Computed values

## CaBiO2Br in I4mm
an optimally tuned hybrid with spin-orbit coupling results
calculated band gap: 3.99 eV

## Sc2TiRh4Be in P4/mmm, no spin
r2SCAN results
density: 7.92 g/cm³
cohesive energy: 5.64 eV/atom
states at Fermi level: 0.27 per eV per atom

## Na<sub>2</sub>Ag<sub>2</sub>SnTe<sub>4</sub> in C2/m
r2SCAN results
formation energy: -0.48 eV/atom

## antiperovskite Fe<sub>3</sub>SnN
r2SCAN results
formation energy: 0.08 eV/atom

## Cs<sub>2</sub>KMnF<sub>6</sub> in I4/mmm
r2SCAN+U+rVV10 results
density: 4.37 g/cm³
energy above competing phases: -39 meV/atom
measured: density 4.24 g/cm³ (powder, pycnometry)

## Cs<sub>2</sub>HgZnF<sub>6</sub> in Fm-3m
G0W0@r2SCAN results
calculated excess of the least direct gap over the band gap by G0W0, before the exciton: 0.00 eV

## OsAsTe in Fdd2
r2SCAN results
formation energy: -0.25 eV/atom

## ErMoB4 in Cmmm
PBE results
formation energy: -0.64 eV/atom

## Fe<sub>2</sub>(PO<sub>4</sub>)F<sub>3</sub> in C2
PBE results
largest atomic moment: 3.54 μB
magnetisation: 0.00 T
lead of parallel spins over the best other order: -80 meV per magnetic atom

## PbMnO<sub>3</sub> in Pnma
r2SCAN+U results
spin polarisation of a current along its best direction: 0.0 %
largest altermagnetic splitting: 0.00 eV
mean altermagnetic splitting: 0.000 eV
lead of the best altermagnetic order over the best other: -74.4 meV per magnetic atom

## CaF<sub>2</sub> in P4/nmm
PBE results
formation energy: -3.81 eV/atom
measured: CaF2 (Fm-3m): formation enthalpy -290.3 kcal/mol

## CaZrNi<sub>2</sub>Sb<sub>2</sub> in I-42d
PBE results
volume: 20.5 Å³/atom

## MgNiTiO<sub>4</sub> in Imma
r2SCAN+U results
calculated band gap: 3.32 eV

## stibiocolumbite (NbSbO<sub>4</sub>)
r2SCAN+rVV10 results
bulk modulus: 84 GPa

## ThRhGa in P-62m
r2SCAN results
formation energy: -0.95 eV/atom

## Ca<sub>2</sub>MgCu<sub>3</sub>As<sub>3</sub> in P6<sub>3</sub>/mmc
r2SCAN+rVV10 results
net magnetic moment: 0.00 μB/atom

## CaMn<sub>2</sub>F<sub>6</sub> in Pmn2<sub>1</sub>
r2SCAN+U results
density: 3.41 g/cm³
energy above competing phases: 73 meV/atom

## Ti<sub>5</sub>SiTe<sub>2</sub> in I4/mcm
r2SCAN results
volume: 17.2 Å³/atom

## La2MnTcO6 in R-3
r2SCAN+U results
largest atomic moment: 4.13 μB
magnetisation: 0.18 T
lead of parallel spins over the best other order: -76 meV per magnetic atom

## Zr<sub>3</sub>Ni<sub>2</sub>Be<sub>4</sub> in C2/m
r2SCAN results
formation energy: -0.27 eV/atom

## Pd<sub>3</sub>Bi<sub>2</sub>S<sub>2</sub> in I2<sub>1</sub>3
r2SCAN results
formation energy: -0.39 eV/atom

## Fe<sub>3</sub>Si in Pm-3m
r2SCAN results
largest atomic moment: 2.65 μB
magnetisation: 1.90 T
size of the spin polarisation at Fermi level: 5 %
lead of parallel spins over the best other order: 130.8 meV per magnetic atom
measured: Fe3Si (DO3 ordered, Fm-3m): ordered moment 1.35 μB (for Fe, polarized neutron diffraction); Fe3Si (Fm-3m): saturation magnetisation 1.24 T

## Ca<sub>3</sub>CuO<sub>2</sub>F<sub>4</sub> in P4/mmm
r2SCAN linear response, mean field results
mean-field Néel temperature by linear response: 373 K

## NaSrTiOsO<sub>6</sub> in C2/m
r2SCAN+U results
volume: 11.7 Å³/atom